HSE06@PBE gives MgHgSe2 (R3m) (+0.8% biaxial strain in the (0001) plane) a calculated E<sub>g</sub> (direct) of 0.929 eV.
r2SCAN meta-GGA predicts that h-MgO (#194) (remark: doubtful: it includes the strain energy of another functional's geometry) has a structural energy difference relative to the R-3m form of -3.72 meV atom⁻¹.
HSE06 hybrid DFT predicts that a nanosheet of PtS<sub>2</sub> (under an in-plane biaxial strain of +2%) has a calculated VBM–CBM gap of 2.5 eV.
r²SCAN+rVV10 predicts that trigonal Si<sub>3</sub>Ge<sub>2</sub>Sn (#156) (uniaxial [0001] strain of +0.5%) (remark: doubtful: so small a gap may close between the k-points) has a calculated VBM–CBM gap of 0.1 eV.
As measured, PtTe2 (P-3m1) has a volume of 24.43 Å³/atom (diffraction). vdW-DF2 predicts that moncheite (PtTe<sub>2</sub>) (remark: doubtful: it relaxed to a cell whose proportions differ from the given one's by over 8%) has an atomic volume of 31 Å3/atom.
Stillinger-Weber (force field) gives HgZnSTe (Pmm2) (+1.6% biaxial strain in the (001) plane) (remark: without LO-TO splitting) a highest Γ-point phonon frequency of 412 cm-1.
PW91 gives K2TaNbO6 (Fm-3m) (remark: doubtful: it includes the strain energy of another functional's geometry) a ΔH<sub>f</sub> of -2.6 eV/atom.
DFT (PBE) predicts that rhombohedral CaGa<sub>2</sub>As<sub>2</sub> (#166) (uniaxial [11-20] strain of -1%) has a lowest Γ-point phonon frequency excluding acoustic modes (imaginary reported as negative) of 69.97 cm-1.
DFT (PBE) predicts that Zr2Ni2ZnGe (Amm2) has an atomic volume of 15 Å3/atom.
DFT (PBE) gives RhIrO4 (Cmmm) (+2% biaxial strain in the (100) plane, other dimensions held) a density of states within about 0.2 eV of the Fermi energy of 0.572 states/eV per atom, an energy relative to the unstrained structure of 16.15 meV atom⁻¹ and an average in-plane normal stress (+ tensile, − compressive) of 11.67 GPa.
DFT (PBE) predicts that orthorhombic TaW<sub>4</sub>Ti<sub>3</sub> (#65) has a ΔH<sub>f</sub> of 0.0 eV/atom.
DFT (PBEsol) gives orthorhombic SnGe<sub>2</sub>SiO<sub>8</sub> (#65) a ΔH<sub>f</sub> of -2.0 eV/atom.